Compound  Symmetry  Theory  Formation energy [eV/atom]  observed
SrPt2GaAl  I-4m2  r²SCAN  -0.98  -
LaMgAg  P-6m2  r²SCAN  -0.19  -
thallium calcium indium chloride (Tl2CaInCl5)  Cmc21, no. 36  r2SCAN+rVV10  -1.64  -
orthorhombic MnAl6  -  r²SCAN  -0.12  formation enthalpy -86.65 kJ/mol
K4Na2SbAs  P-6m2, no. 187  r2SCAN+rVV10  -0.54  -
CsCrO3(OH)  P21/c, no. 14  r²SCAN  -1.81  -
Ba6Te3SCl2  C2/m, no. 12  r2SCAN+rVV10  -2.19  -
intermetallic Cu5Au5In2  C2/m, no. 12  r²SCAN  -0.07  -
strontium lanthanum scandium selenide (Sr3La3ScSe8)  R-3m, no. 166  r2SCAN+rVV10  -2.23  -
strontium iron aluminum oxide (SrFeAlO4)  I-4, no. 82  r2SCAN+U  -2.68  -
calcium platinum silicide (Ca2Pt3Si)  R-3m, no. 166  r²SCAN  -1.06  -
Mg4CuGa  C2/c  r²SCAN  -0.09  -